Calculated properties

Li3AsF6 in P-1, no. 2 was studied in r2SCAN meta-GGA, where its atomic volume equals 11.4 A^3/atom.
Within r2SCAN+D4, Li2Ag4(CO3)3 in P1 is found to have an atomic volume of 11.4 A^3/atom.
Within r2SCAN+U, CuNiF6 in P-1 is found to have a maximum atomic magnetic moment μ_max of 1.58 μ_B and a magnetisation μ_0M of 0.13 T.
Within an optimally tuned hybrid, orthorhombic perovskite calcium titanate is found to have a calculated energy gap of 4.24 eV. Experimentally, CaTiO3 (Pnma) has a band gap of 3.4 eV (single crystal).
Zr2V2MoSn in Cmcm was studied in DFT (PBE), where its magnetic moment per atom equals 0.00 Bohr magnetons per atom.
YRhP in P-62m, no. 189 was studied in r2SCAN meta-GGA, where its atomic volume equals 17.1 A^3/atom.
Within PBEsol+DMFT at 600 K, MnTiI4 in R-3m, no. 166 (double counting: following, kelvin: 600) is found to have a magnetic-ion share of the DOS at whichever edge of that gap has the smaller share of 90 %.
CuBS2 in Pca2_1, no. 29 was studied in r2SCANh, where its calculated energy gap equals 2.92 eV. Experimentally, CuBS2 (I-42d) has an optical gap of 3.61 eV (at an unstated temperature, by diffuse reflectance, on a powder).
rubidium iodate in R3m, no. 160 was studied in HSE06 hybrid DFT, where its calculated energy gap equals 3.78 eV. When it is measured, the optical gap is 4.0 eV (at an unstated temperature).
Gd8O8Br3 in C2/m was studied in r2SCAN+rVV10, where its magnetic moment per atom equals 0.00 Bohr magnetons per atom.
ThCrH8 in Amm2, no. 38 was studied in DFT (PBE), where its maximum atomic magnetic moment μ_max equals 0.10 μ_B, its magnetisation μ_0M equals 0.02 T, its modulus of the electron spin polarization P(E_F) equals 31 % and its energetic preference for ferromagnetism over the lowest-lying alternative ordering equals 1 meV per magnetic atom.
Within r2SCAN meta-GGA, B2 FeCo in Pm-3m, no. 221 is found to have a bulk elastic modulus of 201 GPa. As measured, it has a bulk modulus of 188 GPa (300 K).
BaFeF5 in P2_1, no. 4 was studied in r2SCAN meta-GGA, where its calculated density equals 4.85 g/cm3, its signed distance to the hull of all other phases (positive above) equals -14 meV/atom and its cohesive energy per atom equals 4.93 eV/atom. Experiment gives BaFeF5 (phase not stated) a density of 4.31 g/cm³ (298 K, given as specific gravity).
cinnabar (HgS) in P3121 was studied in r2SCAN+rVV10, where its atomic volume equals 23.8 A^3/atom. Measurements on it find a volume of 23.55 Å³/atom (diffraction).
RbCrCl3 in C2/c, no. 15 was studied in r2SCAN+U+rVV10, where its ΔH_f equals -1.75 eV/atom.
MnAl2BO6 in P2_1, no. 4 was studied in r2SCAN+U, where its bulk elastic modulus equals 196 GPa.
Within r2SCAN+D3, Lu2Al2C3 in R-3m is found to have a calculated density of 8.09 g/cm3, a signed distance to the hull of all other phases (positive above) of -62 meV/atom and a total DOS at the Fermi energy of 0.05 per eV per atom.
Within r2SCAN+U, NiMo2O6 in P4_2/mnm, no. 136 is found to have a maximum atomic magnetic moment μ_max of 1.67 μ_B, a magnetisation μ_0M of 0.00 T and an energetic preference for ferromagnetism over the lowest-lying alternative ordering of 15.2 meV per magnetic atom.
silver bismuth tetraiodide in P2/m, no. 10 was studied in HSE06 hybrid DFT, where its calculated E_g (direct) equals 2.10 eV, its calculated density equals 5.34 g/cm3 and its signed distance to the hull of all other phases (positive above) equals 35 meV/atom. Measurements on AgBiI4 (alloy, Fd-3m) find a smallest direct gap of 1.8 eV (film, UV-vis absorption).
Ni6GaAl in P4/mmm was studied in r2SCAN meta-GGA, where its magnetic moment per atom equals 0.23 Bohr magnetons per atom.
Within r2SCAN meta-GGA, Cu2WCl6 in P21/c is found to have a ΔH_f of -0.82 eV/atom.
Co4BP3 in Pm, no. 6 was studied in r2SCAN meta-GGA, where its ΔH_f equals -0.39 eV/atom.
Within r2SCAN meta-GGA, K2CuMoF6 in Fm-3m, no. 225 is found to have a maximum atomic magnetic moment μ_max of 1.70 μ_B, a magnetisation μ_0M of 0.00 T and an energetic preference for ferromagnetism over the lowest-lying alternative ordering of -1 meV per magnetic atom.
Tl2SiS3 in P-1, no. 2 was studied in r2SCAN meta-GGA, where its calculated density equals 5.42 g/cm3, its signed distance to the hull of all other phases (positive above) equals -10 meV/atom and its cohesive energy per atom equals 3.64 eV/atom. In experiments on it, the density is 5.57 g/cm³ (triclinic, calculated from lattice parameters, X-ray).